* Si3C2Ge (C2221), (110) surface, 4.5 Å film: HSE03 (remark: doubtful: the gap is so narrow that the bands may be crossed or inverted) computed Eg (direct) 0.265 eV
* LaOBiTe2 (P4/nmm), (110) surface, 8.5 Å film: HSE06 hybrid DFT computed Eg (direct) 0.924 eV
* MgCdZnO3 (P3m1, no. 156), (11-20) face, 5.0 Å thick: HSE06@PBE computed Eg (direct) 2.972 eV
* InGa3P4 (P3m1, no. 156), (11-20) face, 9.9 Å thick: r2SCAN meta-GGA computed Eg (direct) 1.937 eV
* K2PtH4 (I4/mmm, no. 139): HSE06@PBE computed Eg (direct) 3.864 eV
* CdZnCl4 (P2/m, no. 10), two-dimensional (2D) nanosheet, 3 monolayers: PBE0@PBE computed Eg (direct) 5.955 eV
* Hg2SeTe (Pmc21), (010) surface, 7.7 Å film: DFT (PBEsol) computed Eg (direct) 0.401 eV
* bulk Janus 3R-MoSSe: PBE+D3(BJ) computed Eg (direct) 1.652 eV
* SnSi5 (P3m1), (11-20) surface, 4.0 Å film, hydrogen-capped: HSEsol computed Eg (direct) 2.739 eV
* ThSiO4 (I41/amd): HSEsol computed Eg (direct) 6.914 eV
* CsLiS (P6_3/mmc, no. 194), (11-20) face, 8.5 Å thick: HSE06@PBE computed Eg (direct) 3.000 eV
* GaAl2PAs2 (Imm2, no. 44), (100) face, 8.0 Å thick: HSE06 hybrid DFT computed Eg (direct) 2.251 eV
* cesium oxide (Cs2O) (R-3m, no. 166), (11-20) face, 10.7 Å thick: r2SCAN meta-GGA computed Eg (direct) 0.837 eV [measured: bulk Cs2O (R-3m): smallest direct gap 2.2 eV (powder, 4.2 K, optical absorption)]
* β-ruthenium tetraphosphide: HSE06@PBE computed Eg (direct) 2.148 eV [measured: band gap 0.64 eV (h, triclinic, powder, 400 to 550 K, thermal gap, twice the resistivity activation energy, resistivity vs temperature)]
* Na2CuInP2, thin (001)-oriented layer, ca. 7 Å thick: DFT (PBE) computed Eg (direct) 0.158 eV
* Cd2SSe (P3m1, no. 156), (11-20) face, 8.6 Å thick: HSE06@PBE computed Eg (direct) 2.457 eV